Calculated properties

formula & symmetry & system & experimental value & functional & remark & result \\
\hline
rhombohedral CdZnSe2 & R3m & neutral Cd self-interstitial, 28 atoms per supercell, pure elements as reference & - & GGA-PBE & - & formation energy 2.00 eV \\
CdI2-type SnSe2 & - & ultrathin sheet, 4 layers thick & SnSe2 (P-3m1): electron affinity 5.18 eV (n-type) & HSE06@PBE & - & electron affinity 5.12 eV \\
orthorhombic PtNi5 & Pmmm & (110) surface plane, film thickness 8.4 Å & - & LDA & - & magnetic moment 0.63 μB/atom \\
orthorhombic TiSiO4 & Cmmm & (010) surface plane, film thickness 15.7 Å & - & vdW-DF-cx & - & surface energy 1.49 J/m2 \\
orthorhombic ZnCdAs4 & F222 & - & - & PET-OMat-S (machine-learned potential) & - & volume 24.4 Å³/atom \\
CoNiCu & - & (100) slab, thickness ≈ 12 Å, indexed as {0001} in the underlying hexagonal cell, Ir substituted for the outermost Co & - & GGA-PBEsol & - & theoretical band gap 0.00 eV \\
CuPt-ordered In2AsSb & R3m & (11-20) surface, 8.9 Å film & InAs0.50Sb0.50 (alloy, zinc blende, F-43m): band gap 0.11 eV (film, 5 K, magneto-infrared transmission) & PBEsol+D3(BJ) & - & theoretical band gap 0.71 eV \\
K2B2ZrO6 & R-3m & - & - & GGA-PBEsol & doubtful: it includes the strain energy of another functional's geometry & formation energy -2.69 eV/atom \\
SnGeS2 & - & Al substituting for Sn in a sheet, 25% Al & - & GGA-PBE & doubtful & ionization potential 4.55 eV \\
triclinic Sn2Si2SSe7 & P1 & - & - & HSE06 & - & theoretical band gap 2.63 eV \\
ScTe & P63/mmc & - & - & revPBE & - & density of states within about 0.4 eV of the Fermi level 0.646 states/eV per atom \\
CuPt-ordered GaAlAs2 & - & (11-20) surface plane, film thickness 4.1 Å & - & HSE06@PBE & - & theoretical band gap 2.43 eV \\
tetragonal Li4CaN2 & I4_1/amd & Mg replacing Li (12-fold site), with 6.25% magnesium & - & GGA-PBEsol & - & lattice constant a 3.777 Å; lattice constant c 25.38 Å; mean distance from the doped site to its 2 nearest neighbours 1.945 Å; change in volume per atom 2.346 % \\
hexagonal TaTe2 & P6_3/mmc & ultrathin sheet, 5 layers thick & bulk TaTe2 (C2/m): band gap 0 eV (metallic, no gap) & LDA (VWN) & - & theoretical band gap 0.00 eV \\
trigonal SnSi3 & P3m1 & - & - & GGA-PBEsol & - & formation energy 0.14 eV/atom \\
HfTiO4 & C2/m & (001) surface, 14.5 Å film & - & GGA-PBEsol & - & surface energy 0.94 J/m2 \\